DFT results

| crystal | symmetry | lab value | theory | orientation-averaged ρλ product [10⁻¹⁶ Ω m²] | basal-plane ρλ [10⁻¹⁶ Ω m²] | product of resistivity and electron mean free path along the c direction [10⁻¹⁶ Ω m²] | isotropic Poisson ratio (VRH) | polycrystalline longitudinal sound velocity [km s⁻¹] | speed of sound (shear waves, polycrystal) [km s⁻¹] |
|---|---|---|---|---|---|---|---|---|---|
| PdPtSn2 | P-3m1 | - | GGA-PBEsol | 9.864 | 8.021 | 18.26 | 0.364 | 4.068 | 1.881 |
| TiHfCN | P4/mmm | TiHfCN (alloy, Fm-3m): Poisson's ratio 0.21 (sound velocity) | GGA-PBEsol | 10.13 | 10.46 | 9.531 | 0.205 | 7.439 | 4.530 |